Ca2HgO2Cl2 (C2/m) by LDA -> enthalpy of formation -2.48 eV/atom
In2SeI4 (I4/mmm) by rev-vdW-DF2 -> enthalpy of formation -0.52 eV/atom
CaZr2Co2 (I4/mmm) by rev-vdW-DF2 -> enthalpy of formation -0.13 eV/atom
TiRu (P4/mmm) by HSE06 (remark: doubtful: it includes the strain energy of another functional's geometry) -> enthalpy of formation -1.01 eV/atom; vs lab value: TiRu (Pm-3m): formation enthalpy = -154 kJ/mol, or -0.7981 eV/atom (calorimetry)
AcAg2BSe4 (I222) by SevenNet-0 (machine-learned potential) -> enthalpy of formation -0.72 eV/atom
CdZn5S6 (R3m) by optB86b-vdW -> enthalpy of formation -0.86 eV/atom
HgGa4As4S (R3m) by AM05 (remark: doubtful: it includes the strain energy of another functional's geometry) -> enthalpy of formation -0.31 eV/atom
Cs2Na2Mg4SbAs3 (I4mm) by PET-MAD-S 1.6 (machine-learned potential) -> enthalpy of formation -0.76 eV/atom
TiNbMoZn (P4mm) by PET-OMat-S (machine-learned potential) -> enthalpy of formation -0.14 eV/atom
In4GaSb5 (I-4) by r2SCAN+SOC (remark: doubtful: it includes the strain energy of another functional's geometry) -> enthalpy of formation -0.24 eV/atom
CdGa2SiO6 (R3) by MACE-MPA-0 (machine-learned potential) -> enthalpy of formation -2.01 eV/atom
YCu4Al (F-43m) by HSE06 (remark: doubtful: it includes the strain energy of another functional's geometry) -> enthalpy of formation -0.30 eV/atom
MgHgO2 (R-3m) by LAK -> enthalpy of formation -1.64 eV/atom
Ni3Se5O (R3) by HSE06 (remark: doubtful: it includes the strain energy of another functional's geometry) -> enthalpy of formation -0.24 eV/atom
CdHg3S3Te (R3m) by vdW-DF3-opt1 -> enthalpy of formation -0.25 eV/atom
GaSn2 (C2/m) by PBEsol -> enthalpy of formation 0.03 eV/atom
Ba2SrCaTe4 (Cmmm) by PBEsol+D3(BJ) -> enthalpy of formation -1.80 eV/atom
SrGeAs2O8 (C2/m) by vdW-DF-cx -> enthalpy of formation -1.80 eV/atom
InRhPdZn (F-43m) by r2SCAN -> enthalpy of formation -0.52 eV/atom
LaAgZnAs2 (P3m1) by SOGGA -> enthalpy of formation -0.66 eV/atom
SbGa2NAs2 (Imm2) by r2SCAN -> enthalpy of formation 0.07 eV/atom
NbAgCo2Ni2 (Imm2) by PBEsol -> enthalpy of formation -0.08 eV/atom
PdAu3 (I4/mmm) by HSE06 (remark: doubtful: it includes the strain energy of another functional's geometry) -> enthalpy of formation -0.12 eV/atom; vs lab value: PdAu3 (alloy, Fm-3m): formation enthalpy = -32 kJ/mol (298 K, direct reaction calorimetry)
LiTaRuGe (F-43m) by PET-OMat-S (machine-learned potential) -> enthalpy of formation -0.40 eV/atom